Calculated properties

Crystal & Space group & Case & experimental value & Method & Result \\
\hline
HfS$_{3}$ & P2$_{1}$/m, monoclinic & 2D sheet, 1 monolayer & bulk HfS3 (P21/m): band gap 1.95 eV & HSE06@PBE & theoretical bandgap energy 2.03 eV \\
rock-salt MgO(110) & - & 13.4 Å slab & MgO (Fm-3m): ionisation energy 6.7 eV (MIES) & PBE0@PBE & IP 6.37 eV \\
Sn3Ge2 & Cm & - & - & r²SCAN & volume 30.2 Å3/atom \\
Mg3Sc & - & (111) film, about 8 Å thick, with Pt for the outermost Mg & - & PBEsol & electron work function 3.77 eV \\
Na$_{2}$K$_{3}$Cl$_{5}$ & Immm, orthorhombic & - & - & PBEsol & lowest ω$_{opt}$(Γ) (< 0 if imaginary) 50.90 1/cm; mean electronic dielectric constant ε$_{∞}$ 2.457 \\
NaRbH$_{2}$O$_{2}$ & Pm, monoclinic & Cs incorporated on the Rb sublattice (Cs$_{\mathrm{Rb}}$), site fraction 1/6 & - & PBE & ΔE$_{sub}$ 0.08 eV \\
ZrCoNiSi2 & I-4m2 & - & - & MACE-MPA-0 (machine-learned potential) & Voigt–Reuss–Hill shear modulus 94.39 GPa; Young's modulus (Voigt–Reuss–Hill average) 240.0 GPa; elastic stiffness constant C$_{11}$ 281.5 GPa; elastic stiffness constant C$_{12}$ 85.98 GPa; elastic stiffness constant C$_{13}$ 140.7 GPa; elastic stiffness constant C$_{33}$ 285.2 GPa \\
B2 ZnCu(110) & - & 10.3 Å slab & - & PBEsol & surface formation energy 1.38 J m⁻² \\